First-principles data

Crystal	Space group	Theory	Remark	B/G ratio	P-wave velocity V$_{P}$ [km s⁻¹]	Shear sound velocity [km s⁻¹]	v$_{m}$ [km s⁻¹]	Debye characteristic temperature [K]	κ$_{ph}$,min [W/(m K)]	lab value
CaAsP	Pm, #6	DFT (r2SCAN)	-	1.54	5.28	3.11	3.45	368	0.82	-
TaCuZnGa	Pmmm	DFT (r2SCAN)	metallic, and in good metals electrons carry most of the heat	1.90	4.98	2.77	3.09	378	0.99	-
Bi$_{2}$La$_{6}$AsTe$_{3}$	C2/m, #12	r2SCAN+rVV10	metallic, and in good metals electrons carry most of the heat	1.84	3.81	2.14	2.38	219	0.43	-
Sr2CaAs2	P-3m1	r2SCAN+rVV10	-	2.41	4.01	2.07	2.32	221	0.46	-
C$_{15}$H$_{12}$S$_{4}$	P2$_{1}$2$_{1}$2, #18	r2SCAN+rVV10	-	2.44	3.41	1.76	1.97	264	0.78	-
MgPt8	I4/mmm	DFT (r2SCAN)	metallic, and in good metals electrons carry most of the heat	2.76	4.33	2.14	2.40	289	0.78	-
CaZn2Si2O7·H2O	Aea2	DFT (r2SCAN)	-	2.39	6.69	3.46	3.88	516	1.5	-
K$_{2}$Mg[B$_{6}$O$_{7}$(OH)$_{6}$]$_{2}$·4H$_{2}$O	P$\bar{1}$, #2	DFT (r2SCAN)	-	1.56	4.77	2.81	3.11	443	1.3	-
Ru$_{3}$Mo$_{2}$V$_{4}$	P$\bar{3}$m1, #164	DFT (r2SCAN)	metallic, and in good metals electrons carry most of the heat	2.61	6.49	3.27	3.66	455	1.3	-
Sr3Ni4In4	I-43m	DFT (r2SCAN)	metallic, and in good metals electrons carry most of the heat	2.21	4.05	2.15	2.40	253	0.58	-
ZnPt$_{2}$Sc$_{4}$	R$\bar{3}$m, #166	DFT (r2SCAN)	metallic, and in good metals electrons carry most of the heat	2.90	4.52	2.20	2.47	272	0.68	-
Ca2Au3Al4Ge2	Cmmm	DFT (r2SCAN)	metallic, and in good metals electrons carry most of the heat	2.29	4.43	2.32	2.60	284	0.68	-
olivine-type Mg2SiS4	Pnma	DFT (r2SCAN)	-	1.79	6.56	3.71	4.13	453	1.1	-
Sn$_{3}$ZnZr$_{5}$	P6$_{3}$/mcm, #193	DFT (r2SCAN)	metallic, and in good metals electrons carry most of the heat	1.55	5.31	3.13	3.47	372	0.84	-
C$_{18}$H$_{22}$N$_{4}$O$_{8}$	P$\bar{1}$, #2	r2SCAN+rVV10	-	2.23	4.28	2.27	2.54	367	1.2	-
half-Heusler IrZrSb	-	DFT (r2SCAN)	-	2.11	5.00	2.69	3.00	323	0.76	longitudinal speed of sound 4.479 km/s (polycrystal, 97% dense, 295 K, ultrasonic measurement), transverse speed of sound 2.486 km/s (polycrystal, 97% dense, 295 K, ultrasonic measurement), Debye temperature 297 K (polycrystal, 97% dense, from elastic constants, from ultrasonic sound speeds)
KSbB2O6	Cc	DFT (r2SCAN)	-	1.83	5.36	3.01	3.35	432	1.2	-
Bi$_{2}$Ba$_{3}$O$_{6}$	P$\bar{1}$, #2	DFT (r2SCAN)	-	1.91	3.12	1.73	1.93	208	0.48	-
AuLaBa	I4mm, #107	DFT (r2SCAN)	metallic, and in good metals electrons carry most of the heat	2.44	2.59	1.33	1.49	133	0.26	-
MgZn2Ga3	Cmmm	DFT (r2SCAN)	metallic, and in good metals electrons carry most of the heat	3.89	3.84	1.68	1.90	222	0.62	-
BiPtBaSb	Cmcm, #63	r2SCAN+rVV10	metallic, and in good metals electrons carry most of the heat	2.60	3.16	1.60	1.79	173	0.37	-
GaCo$_{4}$Sb$_{12}$	Im$\bar{3}$, #204	DFT (r2SCAN)	metallic, and in good metals electrons carry most of the heat	1.60	4.64	2.71	3.01	319	0.71	-
WMn$_{2}$MgO$_{6}$	P2$_{1}$/c, #14	r2SCAN+U	-	2.01	6.46	3.53	3.94	531	1.5	-
Au$_{4}$Ta	I4/mmm, #139	DFT (r2SCAN)	metallic, and in good metals electrons carry most of the heat	4.76	3.42	1.39	1.57	180	0.51	-
Ti$_{3}$PdS$_{6}$	R$\bar{3}$, #148	DFT (r2SCAN)	metallic, and in good metals electrons carry most of the heat	1.91	5.42	3.01	3.35	380	0.92	-
SrGd2O4	Fd-3m	DFT (r2SCAN)	-	2.87	5.06	2.47	2.77	319	0.83	-
AuAgPt$_{2}$Mg$_{4}$	R$\bar{3}$m, #166	DFT (r2SCAN)	metallic, and in good metals electrons carry most of the heat	3.10	3.90	1.85	2.08	244	0.65	-
AuNiFe$_{2}$	P4/mmm, #123	DFT (r2SCAN)	metallic, and in good metals electrons carry most of the heat	2.21	4.96	2.63	2.94	372	1.0	-
Al$_{16}$Ru$_{7}$Ti$_{6}$	Fm$\bar{3}$m, #225	DFT (r2SCAN)	metallic, and in good metals electrons carry most of the heat	1.86	6.98	3.90	4.34	522	1.3	-
CaSO3	P21/c	DFT (r2SCAN)	-	1.88	6.25	3.48	3.88	490	1.3	-
FeGeSi$_{30}$	P1, #1	DFT (r2SCAN)	-	1.51	8.48	5.03	5.57	610	1.4	-
YSiBO$_{5}$	P3$_{1}$21, #152	DFT (r2SCAN)	-	2.94	7.47	3.61	4.06	553	1.7	-